First-principles data

We ran PET-OMat-S (machine-learned potential) on CuAl$_2$ (I4/mmm) (remark: without LO-TO splitting) and found that its top optical phonon is 269 cm⁻¹.

We ran DFT (LDA) on InTe (Fm-3m) and found that its volume is 28.1 Å³ per atom. In the lab, InTe (Fm-3m) shows a volume of 29.22 Å³/atom (diffraction).

When NbHf$_2$MoC$_4$ (Cmm2) (at the lattice parameters of NbW$_2$MoC$_4$) is calculated with DFT-PBE, the density of states within about 0.2 eV of the Fermi level is 0.627 states/eV per atom.

When InGaN$_2$ (Cm) (uniaxial strain ∥ [010]: +1.5%) is calculated with DFT (LDA), the calculated smallest direct gap is 0.443 eV. Experiment gives In0.5Ga0.5N (alloy, wurtzite, P63mc) a band gap of 1.75 eV (film, 295 K, optical absorption).

We ran DFT-PBEsol on NbVO$_4$ (Cmmm) (uniaxial strain ∥ [001]: +1.5%) and found that its volume is 10.8 Å³ per atom.

When wurtzite CuI (uniaxial [0001] strain of +3%, laterally clamped) is calculated with DFT-PBE, the calculated band gap is 1.04 eV. In the lab, unstrained CuI (sphalerite, F-43m) shows a band gap of 2.95 eV (298 K, direct).

We ran DFT-PBEsol on Ga$_5$N$_2$As$_3$ (Imm2) (under 12 GPa) and found that its calculated band gap is 0.00 eV.

When Cd2SSe (P4/mmm) (+2% biaxial strain in the (001) plane, other dimensions held) is calculated with DFT-PBE, the calculated band gap is 0.00 eV.

When wurtzite BP (P63mc) is calculated with r2SCAN+rVV10, the energy of formation is -0.49 eV per atom. Experiment gives BP (cubic, F-43m) a formation enthalpy of -27.6 kcal/mol (298 K).

We ran DFT-PBE on Cs$_2$ScInI$_6$ (Fm-3m) and found that its density is 4.044 g/cm³, its mean distance to the nearest neighbour is 3.251 Å, its lattice constant a is 12.49 Å and its mean distance from the I site to its first shell of neighbours is 2.904 Å.

When Co$_2$ZrSi$_6$ (P-3m1) is calculated with PET-OMat-S (machine-learned potential), the bulk modulus is 137 GPa.

When Cu$_2$ScGaO$_4$ (Imm2) is calculated with SevenNet-0 (machine-learned potential), the energy of formation is -1.87 eV per atom.